First-principles data

compound  space group  case  functional  remark  result  expt.
WAlCAs  P3m1  -  PBEsol  -  density 7.793 g/cm³; mean distance to the nearest neighbour 2.135 Å; lattice constant a 3.578 Å; lattice constant c 5.723 Å; mean distance from the As site to its 4 nearest neighbours 2.441 Å  -
CuAu-type copper indium diselenide  -  -  PBE  without LO-TO splitting  highest zone-center phonon frequency 196 cm-1  CuInSe2 (I-42d): highest zone-centre phonon 212 cm⁻¹ (unpolarised far-infrared reflectivity)
PbCdSSe  P3m1  -  PBE  -  hole mass (harmonic mean over directions) 0.707 m_e  -
ordered Mg0.75Zn0.25O  P4/mmm  -  PBE+D3  -  computed band gap 2.6 eV  -
NbTa3TiC5  Imm2  -  PBE  -  lattice constant a 3.155 Å; lattice constant b 4.444 Å; lattice constant c 15.76 Å; density 11.18 g/cm³; mean distance to the nearest neighbour 2.213 Å; shortest distance from Ta to its first shell of neighbours 2.210 Å  -
WMoS2Se2  P-6m2  -4.5% biaxial strain in the (0001) plane, other dimensions held  HSE06@PBE  -  computed band gap 1.2 eV  WMoS2Se2 (alloy, P63/mmc): optical gap 1.74 eV (nanostructure, UV-Vis absorbance)
TaZrC2  R-3m  -  PET-MAD-S 1.6 (machine-learned potential)  -  volume 12 Å³/atom  -
21R-SiC  R3m  +1% biaxial strain in the (11-20) plane  GFN1-xTB (tight binding)  -  hole mass (harmonic mean over directions) 0.970 m_e; energy relative to the unstrained cell 3.147 meV/atom; mean in-plane stress, positive in tension 4.423 GPa  unstrained SiC (phase not stated): hole mass 1 m_e (mean value)